{"formula": "Ga (elemental gallium)", "sg": "R3̄m, rhombohedral", "case": "at 2 GPa", "lab value": "Ga (Cmce) at ambient pressure: highest zone-centre phonon = 246 cm⁻¹ (Raman scattering)", "xc": "PBEsol", "remark": "without LO-TO splitting", "highest-frequency Γ mode without LO–TO splitting [cm-1]": 295}
{"formula": "chalcopyrite-type zinc tin antimonide", "xc": "vdW-DF-C09", "remark": "without LO-TO splitting", "highest-frequency Γ mode without LO–TO splitting [cm-1]": 218}
{"formula": "MoS₃SnTe", "sg": "P3m1, trigonal", "xc": "rVV10", "remark": "without LO-TO splitting", "highest-frequency Γ mode without LO–TO splitting [cm-1]": 353}
{"formula": "intermetallic MgScRh₄", "sg": "F4̄3m, cubic", "xc": "PBEsol", "remark": "without LO-TO splitting", "highest-frequency Γ mode without LO–TO splitting [cm-1]": 333}
{"formula": "ordered Ga₀.₅Al₀.₅P", "sg": "R3m, rhombohedral", "xc": "PET-OMAD-S (machine-learned potential)", "remark": "without LO-TO splitting", "highest-frequency Γ mode without LO–TO splitting [cm-1]": 432}
{"formula": "Ti₂N (dititanium nitride)", "sg": "P3̄m1, trigonal", "case": "+3.6% shear strain between [11-20] and [1-100]", "xc": "r2SCAN", "remark": "without LO-TO splitting", "highest-frequency Γ mode without LO–TO splitting [cm-1]": 605}
{"formula": "francium platinum fluoride (FrPtF₆)", "sg": "R3̄m, rhombohedral", "case": "-1% biaxial strain in the (0001) plane", "xc": "HSE03", "remark": "doubtful: the cell isn't fully relaxed; without LO-TO splitting", "highest-frequency Γ mode without LO–TO splitting [cm-1]": 655}
{"formula": "intermetallic MgHfIrIn", "sg": "F4̄3m, cubic", "xc": "HSE06", "remark": "without LO-TO splitting", "highest-frequency Γ mode without LO–TO splitting [cm-1]": 267}
{"formula": "ordered In₀.₄Al₀.₆Sb", "sg": "I4̄m2, tetragonal", "case": "at 1 GPa", "xc": "PBEsol", "remark": "without LO-TO splitting", "highest-frequency Γ mode without LO–TO splitting [cm-1]": 326}
{"formula": "wurtzite beryllium monosulfide", "sg": "P6₃mc, hexagonal", "case": "-1% biaxial strain in the (0001) plane", "xc": "PBEsol", "remark": "without LO-TO splitting", "highest-frequency Γ mode without LO–TO splitting [cm-1]": 622}
{"formula": "CSi₇", "sg": "Pmm2, orthorhombic", "xc": "r2SCAN", "remark": "without LO-TO splitting", "highest-frequency Γ mode without LO–TO splitting [cm-1]": 701}
{"formula": "strontium manganese oxide (Sr₂MnO₄)", "sg": "I4/mmm, tetragonal", "xc": "SevenNet-l3i5 (machine-learned potential)", "remark": "not the ground state; without LO-TO splitting", "highest-frequency Γ mode without LO–TO splitting [cm-1]": 468}
{"formula": "GdTeSe2O", "sg": "P4/nmm", "xc": "PET-OMat-S (machine-learned potential)", "remark": "without LO-TO splitting", "highest-frequency Γ mode without LO–TO splitting [cm-1]": 435}
{"formula": "Ag4TiTe3S", "sg": "Cm", "xc": "HSE06", "remark": "without LO-TO splitting", "highest-frequency Γ mode without LO–TO splitting [cm-1]": 378}
{"formula": "manganese nickel silicide (MnNiSi₄)", "sg": "P4/mmm, tetragonal", "xc": "PBEsol", "remark": "without LO-TO splitting", "highest-frequency Γ mode without LO–TO splitting [cm-1]": 501}
{"formula": "C₂INO", "sg": "P1̄, triclinic", "case": "on the lattice of C2BrNO", "xc": "SevenNet-0+D3(BJ) (machine-learned potential)", "remark": "doubtful: it relaxed to a cell whose proportions differ from the given one's by over 8%; without LO-TO splitting", "highest-frequency Γ mode without LO–TO splitting [cm-1]": 2153}
{"formula": "Cd2HgZn3Se6", "sg": "P3m1", "xc": "r2SCAN", "remark": "without LO-TO splitting", "highest-frequency Γ mode without LO–TO splitting [cm-1]": 234}
{"formula": "Al₂BaSe₂Te₂", "sg": "Cccm, orthorhombic", "case": "-1% uniaxial strain along [100]", "xc": "PBEsol", "remark": "without LO-TO splitting", "highest-frequency Γ mode without LO–TO splitting [cm-1]": 396}
{"formula": "GaB2N3", "sg": "P3m1", "xc": "r2SCAN", "remark": "without LO-TO splitting", "highest-frequency Γ mode without LO–TO splitting [cm-1]": 1195}
{"formula": "HgAlSeBr", "sg": "Cm", "xc": "PBEsol", "remark": "without LO-TO splitting", "highest-frequency Γ mode without LO–TO splitting [cm-1]": 494}
{"formula": "L12 Pd3Sn", "sg": "Pm-3m", "case": "+3.6% biaxial strain in the (001) plane", "xc": "PET-OMat-S (machine-learned potential)", "remark": "without LO-TO splitting", "highest-frequency Γ mode without LO–TO splitting [cm-1]": 185}
{"formula": "copper mercury gallium selenide (CuHg₂GaSe₄)", "sg": "I4̄, tetragonal", "case": "+2.25% shear strain between [110] and [001]", "xc": "GAM", "remark": "without LO-TO splitting", "highest-frequency Γ mode without LO–TO splitting [cm-1]": 207}
{"formula": "Cr2FeAl", "sg": "Pmmm", "case": "+2.4% biaxial strain in the (001) plane, other dimensions held", "xc": "r2SCAN", "remark": "without LO-TO splitting", "highest-frequency Γ mode without LO–TO splitting [cm-1]": 363}
{"formula": "ordered Ga₀.₅Al₀.₅P₀.₇₅Sb₀.₂₅", "sg": "P3m1, trigonal", "xc": "r2SCAN", "remark": "without LO-TO splitting", "highest-frequency Γ mode without LO–TO splitting [cm-1]": 437}